First-principles data

| compound | space group | system | method | remark | calculated smallest direct gap [eV] | experiment |
|---|---|---|---|---|---|---|
| B2CS | I-42d | - | GW (G₀W₀@PBEsol) | - | 1.971 | - |
| perovskite LuGaO3 | Pnma | (001) surface, 10.3 Å film | r2SCAN | - | 3.205 | - |
| Ag2SnSe3 | Fdd2 | - | N12-SX | - | 0.219 | - |
| KNO2 | P21/c | (001) surface, 6.7 Å film | HSE12s | - | 5.187 | - |
| ZrHfSe₃Te | C2/m | nanosheet, 3-layer stack | r²SCAN+rVV10 | - | 0.189 | - |
| Ti3Pt2NiGe3 | P3m1 | - | PBEsol | - | 1.238 | - |
| ZnTlLiSe₂(110) | C2/m | slab thickness = 11.6 Å | SG4 | - | 1.784 | - |
| ZnAcAsO(101) | P4/nmm | slab thickness = 7.6 Å | HSE06 | - | 1.459 | - |
| calcium nitride hydride | R3̄m | - | r2SCAN | - | 2.344 | - |
| monoclinic zinc diarsenide(001) | - | slab thickness = 3.9 Å | HSE12 | - | 1.312 | bulk ZnAs2 (monoclinic, P21/c): band gap = 1.05 eV (exciton optical spectroscopy) |
| Al₃In₂P₄Sb(112̄0) | R3m | slab thickness = 8.2 Å | PBEsol | - | 1.219 | - |
| magnesium oxide(112̄0) | P6₃mc | slab thickness = 6.5 Å | HISS | - | 5.376 | bulk MgO (magnesia, Fm-3m): band gap = 7.8 eV |
| hafnium disulfide | R3̄m | nanosheet, 2-layer stack | evGW0@PBEsol | - | 3.532 | - |
| HgCd₂MgTe₄(112̄0) | P3m1 | slab thickness = 4.6 Å | r2SCAN | - | 2.547 | - |
| CsRbSb2S4 | C2 | (100) surface, 15.8 Å film | HSE06 | - | 2.687 | - |
| GaAuS₂(010) | Cc | slab thickness = 16.8 Å | PBEsol | - | 1.242 | - |
| InScLa₂O₆(010) | P2₁/c | slab thickness = 11.3 Å | PBEsol | - | 2.791 | - |
| SnCd₂S₂Se(112̄0) | P3m1 | slab thickness = 7.9 Å | r²SCAN+D3(BJ) | - | 0.758 | - |
| Bi2OS2 | C2/m | sheet, 2 layers | r²SCAN+rVV10 | - | 2.060 | bulk Bi2OS2 (tetragonal layered, CeOBiS2 type, P4/nmm): band gap = 0.99 eV (powder, diffuse reflectance) |
| SnGe4Se4Te | R3m | (11-20) surface, 6.0 Å film | HISS | - | 1.413 | - |
| MoBa₃O₆ | C2/m | - | r2SCAN | - | 2.759 | - |
| ordered Sn₀.₅Ge₀.₅Te(010) | Cm | slab thickness = 10.7 Å | HSE06 | - | 0.836 | - |
| SnPdS(010) | Pca2₁ | slab thickness = 12.2 Å | HISS | doubtful: the k-points may have missed a band edge, or a crossing of bands | 0.660 | - |
| KGeNO(100) | Pca2₁ | slab thickness = 8.6 Å | HISS+SOC | - | 4.301 | - |
| Cd2ZnSe3 | P31m | (10-10) surface, 18.8 Å film | HISS | - | 2.484 | bulk Cd2ZnSe3 (alloy, P63mc): band gap = 1.99 eV (295 K, photoluminescence) |
| Po₂Bi₂S | R3̄m | nanosheet, 2-layer stack | rev-vdW-DF2 | - | 0.549 | - |
| InZnNO | Pca2₁ | - | HISS | - | 2.084 | - |
| AlIn₃N₃P(010) | Cm | slab thickness = 10.7 Å | HSEsol | - | 1.028 | - |
| β-sodium gallate(010) | - | slab thickness = 7.2 Å | BEEF-vdW | - | 2.494 | - |
| In3Ga2As4Sb | Cm | (010) surface, 6.4 Å film | HISS | - | 1.453 | - |
| SnZr₄Se₁₀ | C2/m | nanosheet, 1-layer slab | rVV10 | - | 0.667 | - |
| Zr₂N₂O(101) | I4/mmm | slab thickness = 7.5 Å | HSE06 | - | 3.774 | - |